Computed values

DFT (LDA) gives Se3Cl2 (space group P21/c) (uniaxial strain ∥ [100]: +2.4%) (remark: doubtful) an electron effective mass of 1.04 m_e.

DFT-PBE gives wurtzite silicon carbide (+3% biaxial strain parallel to (0001), zero out-of-plane strain) (remark: without LO-TO splitting) a highest zone-center phonon of 786 cm-1. In experiments on unstrained SiC (3C (zinc blende), F-43m), the highest zone-centre phonon is 797.5 cm⁻¹ (292 K, FTIR reflectance).

PET-OMat-S (machine-learned potential) predicts that Co6MnO8 (space group Fm-3m) (remark: not the ground state) has a volume of 10.4 Å³/atom.

DFT-PBE predicts that antiperovskite Sc3InN (space group Pm-3m) (+0.5% biaxial strain in the (001) plane) has a density of 4.864 g/cm³, a mean distance to the nearest neighbour of 2.424 Å, a shortest distance from Sc to its first shell of neighbours of 2.230 Å, a longest distance from Sc to its first shell of neighbours of 2.246 Å and a strain normal to the (001) plane of -0.248 %.